Computed values

| Crystal | Symmetry | System | Functional | Result | experiment |
|---|---|---|---|---|---|
| L21 Fe2MnSi | - | - | revTPSS | volume 11 Å³ per atom | volume = 10.92 Å³/atom (diffraction) |
| NbCo3 | P63mc | - | PBE+D3 | net magnetic moment 0.5 μB per atom | NbCo3 (C15, Fd-3m): saturation moment per atom = 0.128 μB |
| Ag7AsS6 | P213, cubic | - | r2SCAN0 | lattice constant a 10.531 Å | a = 10.475 Å (diffraction) |
| calomel (HgCl) | - | - | r2SCANh | lattice constant a 4.536 Å; lattice constant c 11.021 Å | a = 4.48, c = 10.906 Å (calomel) |
| LiBO2 | P21/c | - | SCAN | volume 9 Å³ per atom | volume = 9.26 Å³/atom (diffraction) |
| tetragonal U3Si | - | - | optB88-vdW | formation energy -0.2 eV per atom | formation enthalpy = -100 kJ/mol (fluorine bomb calorimetry) |
| Ruddlesden-Popper Ba3Zr2S7 | P42/mnm, tetragonal | geometry optimized at the r²SCAN+rVV10 level | B3LYP | calculated band gap 2.0 eV | band gap = 1.28 eV (single crystal, 295 K, photoluminescence peak) |
| L12 FePt3 | Pm-3m | - | r2SCAN | spin moment of Fe 3.62 μB | ordered moment = 3.3 μB (for Fe, neutron diffraction) |